Computed values

HSE06 gives H$_3$B$_3$O$_3$ (R3) a calculated band gap of 7.34 eV. DD-r²SCANH with spin-orbit coupling predicts that BaCa7Br8F8 (Pmm2) has a calculated band gap of 7.27 eV. PBEsol gives Sr4Pt4SiP3 (R3) a phonon-limited resistivity at 300 K along the best direction of 183.21 μΩ cm, a ratio of the highest to the lowest resistivity by direction of 1.19, a phonon-limited resistivity at 77 K by Ziman's formula of 30.06 μΩ cm, a rise of the phonon-limited resistivity with temperature at 300 K of 0.37 % per K, a Drude lifetime of the electrons at 300 K of 6.1 fs and a plasma energy in PBEsol of 2.03 eV. r²SCAN+rVV10 gives RbGeBr3 (R3m) a density-of-states mass of the electrons of 0.30 mₑ, an electron mass in the lightest direction of 0.22 mₑ, an electron mass in the heaviest direction of 0.35 mₑ, an electrons' distance to the next band at their edge of 0.11 eV, a density-of-states mass of the holes of 0.10 mₑ and a hole mass in the lightest direction of 0.10 mₑ. r²SCAN+rVV10 gives LiYI4 (P2/m) a mean hole mass within the layers of 2.61 mₑ. the Bethe-Salpeter equation (on r²SCAN's bands) gives HgMgCl$_3$ (Immm) a binding energy of the lowest singlet exciton by the Bethe-Salpeter equation of 0.444 eV, a height of the first bright exciton above the lowest singlet of 0.000 meV, a separation of the lowest singlet from the first that isn't dark of 0.000 meV, a total oscillator strength of the first bright exciton of 1.85 per nm³, a best-polarised oscillator strength of the first bright exciton of 5.5 per nm³ and a height of the lowest singlet exciton above the lowest triplet of 269.6 meV. r²SCAN+rVV10 predicts that La2IrAs (I41/amd) has a volume of 27.4 Å³/atom. r²SCAN+rVV10 predicts that In$_2$CdTe$_4$ (I4/m) has a lowest optical vibration at Γ of 46 cm⁻¹ and a top vibration frequency of 192 cm⁻¹. r²SCAN, from the Fermi surface predicts that AlAuTi (P6$_3$/mmc) has a mean plasma frequency of 2.82 eV. r²SCAN+D4 predicts that Cu2BrCl (P-4m2) has a net magnetic moment of 0.00 μB/atom. r²SCAN gives CoWB (Pnma) a volume of 10.1 Å³/atom. Measurements on it find a volume of 10.20 Å³/atom (diffraction). r²SCAN gives MgKAsO$_3$ (P2$_1$3) a formation energy of -1.97 eV/atom. HSE06 gives AgCa$_3$Na$_2$Sb$_3$ (Amm2) a net magnetic moment of 0.00 μB/atom. HSE06 predicts that Ti$_3$Al$_2$S$_6$Cl$_6$ (P-31m) has a calculated band gap of 0.83 eV. HSE06 gives nitronium nitrate (N$_2$O$_5$) a calculated band gap of 3.12 eV. r²SCAN gives Li$_7$C$_3$N$_9$ (P-1) a net magnetic moment of 0.00 μB/atom. r²SCAN+rVV10 gives B2OS2 (C2/c) a calculated least direct gap of 3.54 eV. r²SCAN gives MgHfB4 (Immm) a formation energy of -0.57 eV/atom. r²SCAN gives NaH (P6$_3$/mmc) a density of 1.21 g/cm³ and an energy above competing phases of 36 meV/atom. In the lab, NaH (rock-salt, Fm-3m) shows a density of 1.396 g/cm³. r²SCAN gives RuZnSn4 (I4/mcm) a share of sunlight that a flat surface absorbs of 42 %, a plasmonic quality −ε1/ε2 at 633 nm of 0.00, a reflectance at 633 nm of 59 %, a transmittance of daylight through a film 10 nm thick of 12 %, a contrast of the reflectance between polarisations at 633 nm of 9 points and a mean ε2 of the transitions between bands from 800 to 2500 nm of 26.2. HSE06 predicts that Mg$_3$SiO (Pm-3m) has a net magnetic moment of 0.00 μB/atom. r²SCAN+rVV10 predicts that BaTeO$_3$ (Pm-3m) has a volume of 15.8 Å³/atom. Experimentally, BaTeO3 (P21/m) has a volume of 18.76 Å³/atom (diffraction). r²SCAN predicts that YAu6 (R-3) (no spin) has a volume of 18.7 Å³/atom. PBEsol, at 300 K with vibrations gives Tl$_3$Hg$_4$Pd$_2$Pr (Amm2) a volume at 300 K with vibrations by PBEsol of 22.78 Å³ per atom. r²SCAN gives In$_8$RhY$_2$ (P4/mmm) a formation energy of -0.54 eV/atom. HSE06 predicts that K2O2 (Cmce) has an electronic permittivity of 2.31, a lowest optical vibration at Γ of 86 cm⁻¹ and a highest vibration at Γ, with the longitudinal shift of 894 cm⁻¹. HSE06 gives ScOF (C2/m) a net magnetic moment of 0.00 μB/atom. r²SCAN gives Li5BiO5 (C2/m) a hole mass in the heaviest direction of 4.93 mₑ, a holes' distance to the next band at their edge of 0.60 eV, an electrons' least distance to the next band, among the states near their edge of 3.14 eV, a holes' least distance to the next band, among the states near their edge of 0.11 eV, a distance from the electrons' edge to the other spin's of 0.00 eV and a distance from the holes' edge to the other spin's of 0.00 eV. r²SCAN+rVV10 gives aphthitalite (K$_3$NaS$_2$O$_8$) a volume of 14.7 Å³/atom. In experiments on K3NaS2O8 (P-3m1), the volume is 14.59 Å³/atom (diffraction). r²SCAN predicts that OsNbB (P-62m) has a formation energy of -0.51 eV/atom. r²SCAN predicts that N$_3$Br (Pm) has a net magnetic moment of 0.00 μB/atom. r²SCAN predicts that KSCN (Pm) has a density of 1.79 g/cm³ and a cohesive energy of 4.54 eV/atom. Experiment gives KSCN (orthorhombic, Pbcm) a density of 1.886 g/cm³ (287 K).